wurtzite InN (space group P63mc) | DFT-PBE | cell volume per atom 16.0 Å³/atom; vs measured: volume = 15.39 Å³/atom (diffraction)
MgTiO₃ (space group No. 99) | DFT (r2SCAN) | cell volume per atom 12.4 Å³/atom; vs measured: MgTiO3 (R-3): volume = 10.26 Å³/atom (diffraction)
InAlN2 (space group Pna21), +2% uniaxial strain along [010] | MACE-MPA-0 (machine-learned potential) | cell volume per atom 13.1 Å³/atom
ordered PbZr₀.₅Ti₀.₅O₃ (space group No. 38) | PBE+U | cell volume per atom 14.0 Å³/atom
ordered ZnS₀.₆Se₀.₄ (space group No. 160), -1% uniaxial strain along [1-100] | Stillinger-Weber (force field) | cell volume per atom 20.9 Å³/atom
CdSnO₃ (space group No. 12) | MACE-MPA-0 (machine-learned potential) | cell volume per atom 14.1 Å³/atom
LaPt3B (space group P6/mmm), +0.8% biaxial strain in the (0001) plane | DFT-PBEsol | cell volume per atom 16.4 Å³/atom
In2NP (space group P3m1), -0.8% biaxial strain in the (10-10) plane | DFT (r2SCAN) | cell volume per atom 20.2 Å³/atom
rock-salt CsF (space group Fm-3m) | DFT-PBEsol | cell volume per atom 26.5 Å³/atom; vs measured: volume = 27.11 Å³/atom (diffraction)
VNbN₂ (space group No. 156) | DFT-PBEsol | cell volume per atom 11.6 Å³/atom
LiAg2Cd (space group Fm-3m) | DFT-PBE | cell volume per atom 18.1 Å³/atom
CuIn₄ (space group No. 139) | DFT (r2SCAN) | cell volume per atom 22.6 Å³/atom
WC-type NbN (space group P-6m2), -3% biaxial strain in the (0001) plane | PET-MAD-S 1.6 (machine-learned potential) | cell volume per atom 10.4 Å³/atom; vs measured: unstrained NbN (P-6m2): volume = 10.44 Å³/atom (diffraction)
cubic Laves phase ZrMo₂ | PET-OMAD-S (machine-learned potential) | cell volume per atom 17.8 Å³/atom; vs measured: volume = 18.20 Å³/atom (diffraction)
SnTi₃Se₈ (space group No. 81) | DFT-PBEsol | cell volume per atom 27.4 Å³/atom
hexagonal close-packed Tc | vdW-DF-cx | cell volume per atom 14.0 Å³/atom; vs measured: volume = 14.30 Å³/atom (diffraction)